Calculated properties

Task: estimate the HSE result for tetragonal O₉Sr₅Ti₂ (No. 139).
Answer: calculated smallest direct gap 3.52 eV

Task: estimate the the Hubbard-I limit (on PBEsol, with multiplets scaled to measurement) result for Heusler Ag₂InSm.
Answer: unoccupied 4f level position (EF = 0) 1.02 eV and Ln valence from DFT+Hubbard-I 3